HSE06 predicts that TiZrBa2O6 (space group Fm-3m, No. 225) (at 10 GPa) has a theoretical minimum direct energy gap of 3.979 eV.

HSE06@PBE gives ZnCd2MgO4 (space group Pm, No. 6) a theoretical minimum direct energy gap of 2.000 eV.

GGA-PBEsol predicts that Sn3HfO8 (space group Cmmm, No. 65) (-1.5% biaxial strain in the (001) plane, other dimensions held) has a theoretical minimum direct energy gap of 1.834 eV.

HSE06@PBE gives orthorhombic perovskite cadmium metastannate (+2.25% uniaxial strain along [010]) a theoretical minimum direct energy gap of 2.406 eV. Experimentally, unstrained CdSnO3 (Pnma) has a band gap of 3.0 eV (powder).